First-principles data

Calculations on HfZrO4 (P-4m2) with optB88-vdW yield a computed energy band gap of 4.1 eV.
With LDA, we obtain for ZrMoGeSi₃ (No. 38) (-1.5% [100] uniaxial strain) a computed energy band gap of 0.0 eV.
With LDA, we obtain for Sc₂GeSiO₇ (No. 8) a computed energy band gap of 4.4 eV.
With HSE06@PBE, we obtain for Bi₂IBr (No. 8) a computed energy band gap of 0.8 eV. As measured, BiBr0.5I0.5 (alloy, C2/m) has a band gap of 0.1 eV (77 K, laser ARPES on cleaved).
With GW (G0W0@PBEsol), we obtain for Ge5Si3 (P3m1) (at 4 GPa) a computed energy band gap of 0.6 eV.
With GLLB-SC, we obtain for HgMg3S4 (P3m1) a computed energy band gap of 2.5 eV.
Calculations on SnSi₃O₈ (No. 12) with HSEsol yield a computed energy band gap of 4.9 eV.
Calculations on TiAl (No. 25) with SCAN yield a computed energy band gap of 0.0 eV. Experimentally, TiAl (P4/mmm) has a band gap of 0 eV (metallic, no gap).
Calculations on Nb₃W₃Co₆Cu (No. 8) with AM05 yield a computed energy band gap of 0.0 eV.
Calculations on CGeSi14 (P-42m) with SCAN yield a computed energy band gap of 0.3 eV.
With PBE+D3(BJ), we obtain for Sn₅ZnO₆ (No. 6) a computed energy band gap of 0.6 eV.
Calculations on InAlS₃ (No. 8) ([010] axis strained by -3%, remaining dimensions unchanged) with B3LYP yield a computed energy band gap of 2.0 eV.
With rVV10, we obtain for TaMoS₄ (No. 164) (ε_biax = +1.6% in the (101̄0) plane) a computed energy band gap of 0.0 eV.
Calculations on LaYO3 (P3m1) with GW (G0W0@PBE) yield a computed energy band gap of 5.7 eV.
Calculations on Sn₅Ge₃Si₂ (No. 8) with revTPSS yield a computed energy band gap of 0.0 eV.
Calculations on TaNbSe8 (P422) with HSE03 yield a computed energy band gap of 0.0 eV.
Calculations on Cu₃ZnF₈ (No. 65) with PBEsol yield a computed energy band gap of 0.0 eV.
Calculations on LuYAl₂O₆ (No. 155) with HSE06@PBE yield a computed energy band gap of 7.1 eV.
With HSE06@PBE, we obtain for TaO₂F (No. 131) (biaxially strained by +3% in the (001) plane, cell otherwise fixed) a computed energy band gap of 3.7 eV. In experiments on unstrained TaO2F (perovskite-type with empty A site, Pm-3m), the band gap is 4.1 eV (powder, diffuse reflectance).
Calculations on CdHgAsBr (No. 160) ([0001] axis strained by -3.6%, remaining dimensions unchanged) with HSEsol yield a computed energy band gap of 0.0 eV.
With optB88-vdW, we obtain for HfVH₃ (No. 63) a computed energy band gap of 0.0 eV.
Calculations on AlInN₂ (No. 166) with LDA yield a computed energy band gap of 2.0 eV. Measurements on Al0.5In0.5N (alloy, wurtzite, P63mc) find an optical gap of 2.56 eV (film, sputtered on sapphire, degenerate n-type 10^20-10^21 cm-3, Burstein-Moss shifted).
Calculations on CoCu (No. 187) with PW91 yield a computed energy band gap of 0.0 eV.
Calculations on CoPtGe₂ (No. 4) with r2SCAN yield a computed energy band gap of 0.0 eV.
Calculations on anatase TiO₂ (No. 141) with GW (G0W0@PBE) yield a computed energy band gap of 3.6 eV. When it is measured, the band gap is 3.21 eV (anatase, powder, UV-vis diffuse reflectance).
Calculations on MoWS₂Se₂ (No. 156) with r2SCAN yield a computed energy band gap of 0.8 eV. As measured, MoWS2Se2 (alloy, P63/mmc) has an optical gap of 1.74 eV (nanostructure, UV-Vis absorbance).
With PBEsol, we obtain for TiGe2O6 (C2) (-1.5% uniaxial strain along [001]) a computed energy band gap of 4.1 eV.
Calculations on In₆WO₁₂ (No. 148) ([11̄00] axis strained by +1%, remaining dimensions unchanged) with HSE06@PBE yield a computed energy band gap of 3.5 eV.
With PBE, we obtain for GeSi3 (P3m1) a computed energy band gap of 0.4 eV.
With SCAN, we obtain for Ga₃Al (No. 123) a computed energy band gap of 0.0 eV.
Calculations on half-Heusler ScPtSb (F-43m) with HSEsol yield a computed energy band gap of 0.9 eV.
Calculations on CrMoN₂ (No. 156) ([11̄00] axis strained by -3%, remaining dimensions unchanged) with PBE yield a computed energy band gap of 0.0 eV.